Computed values

SrAg2 (Imma), (110) slab, t_film = 4.1 Å | AM05 | theoretical Eg: 0.00 eV
CoCuSi2, (010) film, about 11 Å thick (on the ordered crystal's own axes) | GGA-PBE | theoretical Eg: 0.00 eV
Cd2SSe (P3m1), (11-20) slab, t_film = 8.4 Å | MS2 | theoretical Eg: 2.02 eV
rhombohedral perovskite BiAlO3 | LDA | theoretical Eg: 2.76 eV
zirconium monosulfide (P63/mmc), (10-10) slab, t_film = 5.8 Å | GGA-PBEsol | theoretical Eg: 0.00 eV; vs observed: bulk ZrS (NaCl type, Fm-3m): band gap = 0 eV (a metal, no gap)
In3Ga2As5 (Imm2), (100) slab, t_film = 4.2 Å | GGA-PBEsol | theoretical Eg: 1.49 eV
YAlO3 (R-3c) | GW (G₀W₀@PBE) | theoretical Eg: 7.06 eV
Sn4S5Se3, sheet | rSCAN | theoretical Eg: 1.28 eV
2H-cadmium diiodide (P-3m1), sheet, layer number N = 1 | HSE06@PBE | theoretical Eg: 3.30 eV; vs observed: CdI2 (P-3m1): band gap = 3.48 eV (an indirect gap, at 77 K, by optical absorption, on a single crystal)
SnPb3Ge4 (Amm2) | r²SCAN | theoretical Eg: 0.00 eV
indium(II) sulfide (P63/mmc), sheet, layer count 3 | HSE06@PBE | theoretical Eg: 1.96 eV; vs observed: bulk InS (orthorhombic, Pnnm): band gap = 1.9 eV
carbon (R-3), (10-11) slab, film thickness: 7.1 Å, termination: H | HSE06@PBE | theoretical Eg: 4.04 eV; vs observed: bulk C (phase not stated): band gap = 5.2 eV
HfZrC2 (R-3m), (10-10) surface, 4.8 Å film | GGA-PBE | theoretical Eg: 0.00 eV
Ga2PAs (C2/m) | HSE06@PBE | theoretical Eg: 1.04 eV; vs observed: Ga2PAs (alloy, F-43m): band gap = 2.0 eV (300 K)
Sr2CuO4 (I4/mmm), (001) slab, t_film = 18.3 Å | PBEsol+D3 | theoretical Eg: 0.00 eV
L10 NiPt (P4/mmm), (110) slab, t_film = 11.5 Å | LDA | theoretical Eg: 0.00 eV; vs observed: bulk Pt0.5Ni0.5 (alloy, disordered fcc, Fm-3m): band gap = 0 eV (a metal, no gap)
Ga2Al2N3As (Cm), (010) slab, t_film = 6.8 Å | GGA-PBE | theoretical Eg: 1.33 eV
InAl2 (P-3m1), (10-10) slab, t_film = 15.9 Å | GGA-PBE | theoretical Eg: 0.00 eV
fcc nickel monohydride, (001) slab, t_film = 11.2 Å | GGA-PBE | theoretical Eg: 0.00 eV
GeSiO4 (I41md), (110) surface, 6.5 Å film | HSE06@PBE | theoretical Eg: 4.84 eV
vacancy-ordered double perovskite cesium hexachlorotungstate(IV) (Fm-3m), (110) slab, t_film = 7.2 Å | vdW-DF-C09 | theoretical Eg: 0.00 eV
LiBeP (P4/nmm), (100) slab, t_film = 3.6 Å | GGA-PBE | theoretical Eg: 1.84 eV
GaInSb2 (Cm) | GGA-PBEsol | theoretical Eg: 0.00 eV; vs observed: Ga0.5In0.5Sb (alloy, F-43m): band gap = 0.43 eV
zinc-blende gallium mononitride (F-43m), (110) slab, t_film = 6.4 Å | optB86b-vdW | theoretical Eg: 1.61 eV; vs observed: bulk GaN (zincblende, F-43m): band gap = 3.28 eV (0 K)
CdHgTe2 (P3m1), (11-20) slab, t_film = 4.6 Å | GGA-PBE | theoretical Eg: 2.04 eV
YAlScGaN4 (Cm) | r²SCAN | theoretical Eg: 1.85 eV
wurtzite magnesium selenide, (11-20) slab, t_film = 4.2 Å | HSE06@PBE | theoretical Eg: 4.04 eV; vs observed: bulk MgSe (zinc blende, F-43m): band gap = 4.05 eV (300 K)
Pd2Ni3 (C2/m) | GGA-PBEsol | theoretical Eg: 0.00 eV
Ta2SiC (P4/mmm) | LDA | theoretical Eg: 0.00 eV
beta-anhydrous magnesium chloride, sheet, layer count 2 | HSE06@PBE | theoretical Eg: 7.30 eV; vs observed: bulk MgCl2 (R-3m): band gap = 7.5 eV (estimated from Cl K X-ray emission and absorption spectra)
In4SeS3 (Pm-3m) | SCAN | theoretical Eg: 0.00 eV
MgZnO2 (P4/mmm), (110) slab, t_film = 10.6 Å | PBE+D3 | theoretical Eg: 1.31 eV; vs observed: Mg0.5Zn0.5O (alloy): band gap = 4.5 eV (film)